DFT results

## antifluorite magnesium silicide
DFT-r2SCAN results
modulus of rigidity (Hill average): 51.67 GPa
Hill-averaged Young's modulus: 120.1 GPa
C11: 129.5 GPa
C12: 24.01 GPa
C44: 50.95 GPa
experiment: shear modulus = 47.6 GPa (single crystal, isotropic average of measured single-crystal elastic constants), Young's modulus = 117 GPa, C11 = 121 GPa, C12 = 22 GPa (single crystal, 298 K, adiabatic), C44 = 46.4 GPa

## MgZn5Te6 in No. 146
SevenNet-0 (machine-learned potential) results
modulus of rigidity (Hill average): 14.37 GPa
Hill-averaged Young's modulus: 38.60 GPa
C11: 61.36 GPa
C12: 33.71 GPa
C13: 28.25 GPa
C33: 65.51 GPa